Calculated properties

RuRhPbO6 (P312), 8 GPa | PBEsol | N(E) within ~0.2 eV of EF 0.522 states/eV per atom | DOS spin polarization near EF 39.33 % | largest single-site spin moment (m_max) 0.542 Bohr magnetons
TiNbVW (F-43m), -1.5% biaxial strain in the (001) plane | PET-OMAD-S (machine-learned potential) (remark: without LO-TO splitting) | highest phonon wavenumber at q = 0 (without LO–TO splitting) 271 cm-1
Al4P2AsSb (Pmm2) | r2SCAN | lowest optical phonon frequency at Γ (imaginary shown as negative) 76.55 cm-1 | directionally averaged lattice thermal conductivity κL at 300 K 39.44 W/(m·K) | average κL at 300 K (isotopically pure) 40.09 W/(m·K)
Cs3NaS (Pm-3m) | PBEsol (remark: doubtful: the gap is so narrow that the bands may be inverted) | effective mass of electrons 0.27 m_e
BeZn3S2Se2 (Cmm2), +1% biaxial strain in the (001) plane | PET-OMat-S (machine-learned potential) | volume 20.4 Å³/atom
TiRhAg2 (I4/mmm), 1.5 GPa | PBEsol+SOC | N(E) within ~0.2 eV of EF 0.418 states/eV per atom | ⟨vF⟩ 4.024 10⁵ m/s
SrAu4P2 (R-3m) | HSE06 | B0 80 GPa
ScRuSi (P-62m) | r2SCAN | ρab (phonon-limited, 300 K) 441.7 μΩ·cm | c-axis resistivity due to electron-phonon scattering at 300 K 38.13 μΩ·cm | λep 0.373 | electronic mean free path at T = 300 K 3.723 nm
LiInS2 (P-4m2) | PBEsol | lowest optical phonon frequency at Γ (imaginary shown as negative) 92.33 cm-1 | average ε∞ 5.204 | long-wavelength index of refraction (isotropic average) 2.281; vs lab value: LiInS2 (Pna21): refractive index 2.2011 (single crystal, at 600 nm, least principal value, as-grown)
ZrTiZn4 (F-43m), +2.25% biaxial strain in the (001) plane | HSE06 | volume 16.6 Å³/atom
MgAcSiBr (R-3m) | rVV10 | effective mass of electrons 0.50 m_e
Cu2InBSe4 (I-4) | evGW0@r2SCAN | calculated lowest direct band-gap energy E_dir 1.410 eV
MgZn3S2Te2 (C2) | PBEsol | lowest optical phonon frequency at Γ (imaginary shown as negative) 63.96 cm-1
ferroelectric LiNbO3 | MS-B86bl | volume 10.9 Å³/atom; vs lab value: volume 10.61 Å³/atom (293 K, diffraction)
ZrNbCB (P4/mmm) | PBEsol | Debye temperature from elastic constants 674.6 K
MgZrF6 (C2/m) | SevenNet-0 (machine-learned potential) (remark: doubtful) | volume 16.5 Å³/atom
PbMoSe4 (I4_1/a) | MN12-SX | calculated lowest direct band-gap energy E_dir 1.091 eV
NbVRuC (P-3m1) | PBEsol | B0 262 GPa
Sr2TlIO6 (R3) | RS-DDH | calculated band-gap energy 4.50 eV
CoIrAg (I4mm) | PBEsol | lowest optical phonon frequency at Γ (imaginary shown as negative) 103.7 cm-1
CdSnPAs (I2_12_12_1) | r2SCAN | lowest optical phonon frequency at Γ (imaginary shown as negative) 51.10 cm-1
SrCd2O3 (Cmmm) | BLYP | volume 17.7 Å³/atom
KNaMg2Bi2 (P4mm) | vdW-DF2 | lowest optical phonon frequency at Γ (imaginary shown as negative) 47.70 cm-1
ordered MgSe0.5S0.5 (P4/mmm), 1:1 superlattice | DD-RSH-CAM | calculated band-gap energy 3.34 eV
BaNiSn3 (I4mm) | AM05 | enthalpy of formation -0.53 eV/atom
NbRhSn (F-43m), -0.75% strain applied along the [111] axis | r2SCAN | volume 19.5 Å³/atom; vs lab value: unstrained NbRhSn (F-43m): volume 19.21 Å³/atom (diffraction)
AgCuF6 (R-3), (11-20) plane strained biaxially by -1.2% | PBEsol | largest single-site spin moment (m_max) 0.634 Bohr magnetons | ΔE vs. the undeformed cell 0.990 meV atom⁻¹ | ⟨σ∥⟩ (tension positive) -0.996 GPa
Y3ScS4 (Pm-3m) | r2SCAN (remark: doubtful: it includes the strain energy of another functional's geometry) | formation energy referenced to the Fm-3m phases of YS and ScS 26.52 meV atom⁻¹
CsTaOBrCl3 (P1) | r2SCAN | volume 28.9 Å³/atom
CoPt7 (Fm-3m) | LDA (VWN) (remark: doubtful) | net magnetization 0.44 μ_B/atom
Al2AsSb (P-4m2), -1.2% biaxial strain in the (001) plane | r2SCAN | volume 25.7 Å³/atom
Ba2SrO3 (Cmcm), 3 GPa | LDA | calculated band-gap energy 2.52 eV